Simulation summary

Calculations on Y6Ge2SbSe3 (C2/m, No. 12) with r2SCAN+rVV10 yield a CIELAB lightness L* of 65, a CIELAB a* of 2, a CIE b* of 1 and a CIELAB chroma C* of 2.

Calculations on Hf6FeCo (Amm2, No. 38) with r²SCAN (remark: metallic, and in good metals electrons carry most of the heat) yield a bulk-to-shear modulus ratio of 2.73, a longitudinal elastic wave velocity (vl) of 3.69 km s⁻¹, a speed of sound (transverse waves) of 1.83 km s⁻¹, a mean acoustic wave velocity of 2.05 km s⁻¹, a Debye temperature of 228 K and a glass limit of κ_lat of 0.57 W/mK.

With r²SCAN, we obtain for Co2Pd2Pt5 (P-1, No. 2) a plasma frequency ωp of 4.75 eV, a square root of the mean-square Fermi velocity of 3.95 ×10⁵ m/s, a bulk resistivity × electron mean free path of 10.2 ×10⁻¹⁶ Ω m², a minimum plasma frequency of 4.00 eV, a max. plasma freq. of 5.21 eV and a resistivity scaling figure of merit ρλ for the best axis of 8.62 ×10⁻¹⁶ Ω m².

Calculations on PdAuZnAl (P4mm) with r²SCAN yield an electric field gradient (EFG) Vzz at palladium nuclei of 1.06 ×10²¹ V/m², an electric field gradient asymmetry η at the palladium nucleus of 0.00, a modulus of the palladium nuclear quadrupole coupling e²Qq/h of 17.0 MHz, a maximum palladium nuclear quadrupole resonance (NQR) frequency of 5.10 MHz, an electric field gradient (EFG) Vzz at zinc nuclei of -0.11 ×10²¹ V/m² and an electric field gradient asymmetry η at the zinc nucleus of 0.00.

Calculations on Sc8Ag2Zn (C2/m) with r²SCAN yield a Sc 3d orbital occupancy per atom of 1.9, a barycentre of the filled part of the Sc 3d band referenced to the Fermi energy of -1.06 eV, an Ag 4d orbital occupancy per atom of 9.7, a barycentre of the filled part of the Ag 4d band referenced to the Fermi energy of -5.49 eV, a Zn 3d orbital occupancy per atom of 9.9 and a barycentre of the filled part of the Zn 3d band referenced to the Fermi energy of -7.14 eV.

With HSE06, we obtain for Rb2MgPu2S6 (C2/m, No. 12) a calculated minimum direct band gap of 1.83 eV.

With r2SCAN+U, we obtain for NiFe5O8 (C2/m, No. 12) an effective density of states in the valence band at 300 K of 6.8e+19 cm^-3, an E(VB) − E(VB−1) in the spin channel of the valence-band maximum of 2.06 eV and an energy distance to the opposite-spin VBM of 0.99 eV.

Calculations on CsTlPu2Cl8 (P2/m) with HSE06 yield a calculated minimum direct band gap of 3.61 eV.

Calculations on LaScGa6 (P4/mmm, No. 123) with r²SCAN yield a C11 of 123 GPa, a C12 of 41.8 GPa, a C13 of 46.5 GPa, a C33 of 121 GPa, a C44 of 42.6 GPa and a C66 of 33.6 GPa.

Calculations on Sr2Ni12Ge7 (P-6) with r²SCAN yield a resistivity × MFP, worst axis of 35.5 ×10⁻¹⁶ Ω m².

Calculations on CrVO3 (P1, No. 1) with r2SCAN+U yield a mean Bader charge on chromium atoms of 1.86 e, a mean Bader charge on vanadium atoms of 1.95 e and a mean Bader charge on oxygen atoms of -1.27 e.

With r²SCAN, we obtain for Sc4Ta2In3C3 (C2/c, No. 15) a Sc 3d orbital occupancy per atom of 1.8, a barycentre of the filled part of the Sc 3d band referenced to the Fermi energy of -2.14 eV, a Ta 5d orbital occupancy per atom of 3.8, a barycentre of the filled part of the Ta 5d band referenced to the Fermi energy of -2.85 eV, an In 5s orbital occupancy per atom of 1.2 and a barycentre of the filled part of the In 5s band referenced to the Fermi energy of -5.30 eV.

Calculations on ordered Mg0.25Cd0.75Se (P-43m, No. 215) with r2SCAN+rVV10 shifted to the HSE06 gap yield a long-wavelength refractive index of 2.37, a high-frequency dielectric constant ε∞ of 5.60, a refractive index n (λ = 589 nm) of 2.67, a direct-transition absorption onset at α = 1 × 10⁴ cm⁻¹ of 2.06 eV, a calculated E_onset − Eg of 0.02 eV and a direct-transition absorption onset at α = 10 × 10⁴ cm⁻¹ of 3.28 eV.

Calculations on La2NiZn (P21/m, No. 11) with r²SCAN yield an electric field gradient (EFG) Vzz at nickel nuclei of -7.67 ×10²¹ V/m², an electric field gradient asymmetry η at the nickel nucleus of 0.91, a modulus of the nickel nuclear quadrupole coupling e²Qq/h of 30.0 MHz, a maximum nickel nuclear quadrupole resonance (NQR) frequency of 17.0 MHz, an electric field gradient (EFG) Vzz at zinc nuclei of 6.86 ×10²¹ V/m² and an electric field gradient asymmetry η at the zinc nucleus of 0.58.

Calculations on ordered Nb3In0.75Al0.25 (Pmmm, No. 47) with r²SCAN yield a volume-normalised absorption cross-section of a small spherical particle in water over 400–700 nm of 11 μm²/μm³ and a volume-normalised absorption cross-section of a small spherical particle in water over 700–1350 nm of 4.6 μm²/μm³.

Calculations on L21 ScCu2In with r²SCAN yield a Sc 3d orbital occupancy per atom of 2.0, a barycentre of the filled part of the Sc 3d band referenced to the Fermi energy of -2.07 eV, a Cu 3d orbital occupancy per atom of 9.7, a barycentre of the filled part of the Cu 3d band referenced to the Fermi energy of -3.28 eV, an In 5s orbital occupancy per atom of 1.2 and a barycentre of the filled part of the In 5s band referenced to the Fermi energy of -6.43 eV.

With r²SCAN, we obtain for HfTi2Se (Cmcm, No. 63) a C11 of 225 GPa, a C12 of 77.8 GPa, a C13 of 108 GPa, a C22 of 269 GPa, a C23 of 88.7 GPa and a C33 of 206 GPa.

With r²SCAN, we obtain for Nb3Be3Ga2 (Cmcm, No. 63) a calculated bandgap energy of 0.00 eV.

Calculations on MgMnGa (P21/m, No. 11) with r²SCAN yield a modulus of the manganese nuclear quadrupole coupling e²Qq/h of 18.4 MHz, a maximum manganese nuclear quadrupole resonance (NQR) frequency of 5.24 MHz, an electric field gradient (EFG) Vzz at gallium nuclei of 8.91 ×10²¹ V/m², an electric field gradient asymmetry η at the gallium nucleus of 0.19, a modulus of the gallium nuclear quadrupole coupling e²Qq/h of 36.8 MHz and a maximum gallium nuclear quadrupole resonance (NQR) frequency of 18.5 MHz.

Calculations on Na3Sr3TcO8 (R-3m) with r2SCAN shifted to the HSE06 gap yield a long-wavelength refractive index of 2.17, a high-frequency dielectric constant ε∞ of 4.70, a refractive index n (λ = 589 nm) of 2.94, a Δn(λ → ∞) of 0.042, an optical birefringence at 589 nm of 0.018 and a direct-transition absorption onset at α = 1 × 10⁴ cm⁻¹ of 1.80 eV.

With r²SCAN, we obtain for YbC6 (P63/mmc, No. 194) a resistivity × MFP, worst axis of 20.5 ×10⁻¹⁶ Ω m².

Calculations on Cs3BaMn2Br9 (P-3m1, No. 164) with HSE06 yield a calculated bandgap energy of 4.87 eV.

With r²SCAN, we obtain for MnCu5 (Cmmm) a mean Mn Bader volume of 11.1 Å³ and a mean Cu Bader volume of 12.2 Å³.

Calculations on B6C (R-3m, No. 166) with r²SCAN yield an atomic volume of 7.7 Å3/atom. Experiment gives B6C (Cmcm) a volume of 8.21 Å³/atom (diffraction).